DFT-PBE run on TiSiC2 (space group R3m) finished: harmonic average of the effective mass of holes over crystal directions = 1.437 m0
PW91 run on AlB2-type YB2 (space group P6/mmm), +2% uniaxial strain along [11-20], other dimensions held finished: density of states N(E) averaged over approximately EF ± 0.2 eV = 0.318 states/eV per atom, Fermi-surface average of vF = 6.018 10⁵ m/s
DFT-PBE run on Hf2VN3 (space group #164), with the lattice vectors of Hf2ZrN3 finished: density of states N(E) averaged over approximately EF ± 0.2 eV = 0.535 states/eV per atom
TASK run on Ca2MgWO6 (space group #225) finished: computed minimum direct band gap = 3.751 eV
PET-OMAD-S (machine-learned potential) run on NaTl-type LiCd (space group #227) finished: average volume per atom = 18.0 Å³ per atom
DFT-PBEsol run on Cu2O (space group #224) finished: B0 = 130 GPa [expt.: bulk modulus = 111.96 GPa (Cu2O type, adiabatic, Hill average from single-crystal elastic constants, ultrasonic pulse)]
rSCAN run on tetragonal YPO4 finished: average volume per atom = 11.9 Å³ per atom [expt.: volume = 11.94 Å³/atom (diffraction)]
DFT-HSE06 run on In3NP2 (space group #156) finished: computed band gap = 0.00 eV